First-principles data

Crystal & Space group & Case & Theory & Computed band gap [eV] & expt. \\
\hline
FeMnCo2Pt8 & P-31m & - & r2SCAN & 0.00 & - \\
monoclinic Ca$_3$Y$_3$As$_2$PS$_3$ & #8 & - & vdW-DF-cx & 0.42 & - \\
rhombohedral WRu$_4$NiAl$_2$ & #166 & under biaxial strain of +2.4% in the (10$\bar{1}$0) plane, other dimensions fixed & HSE06 & 0.00 & - \\
monoclinic ordered FeCu$_2$Se$_{0.5}$S$_{1.5}$ & #8 & cell parameters taken from Fe$_2$Pd$_4$SeS$_3$ & r2SCAN+rVV10 & 0.00 & - \\
cubic CsRbCdNiF$_6$ & #216 & opposite spins on successive (111) layers & HISS & 6.94 & - \\
rhombohedral ordered Ga$_{0.6}$Al$_{0.4}$P$_{0.8}$Sb$_{0.2}$ & #160 & (11$\bar{2}$0)-plane biaxial strain: -1.5% & HSE06 & 0.44 & - \\
monoclinic MgVF$_6$ & #12 & under biaxial strain of +2% in the (100) plane, other dimensions fixed & r2SCAN & 0.70 & - \\
orthorhombic ordered Zn$_{0.6}$Hg$_{0.4}$S$_{0.8}$Te$_{0.2}$ & #44 & under biaxial strain of +1.6% in the (001) plane, other dimensions fixed & PBEsol & 0.00 & - \\
tetragonal ordered Cs$_{0.25}$Rb$_{0.25}$K$_{0.5}$CaSb & #107 & - & vdW-DF2 & 1.42 & - \\
monoclinic ordered In$_{0.625}$Ga$_{0.375}$Te & #6 & - & HSE06 & 0.00 & - \\
B2 RuAl & Pm-3m & +4.5% shear strain between [001] and [110] & AM05 & 0.00 & unstrained RuAl (Pm-3m): band gap 0 eV (metallic, no gap) \\
tetragonal La$_2$Y$_2$In$_2$O & #139 & - & HSE06 & 0.00 & - \\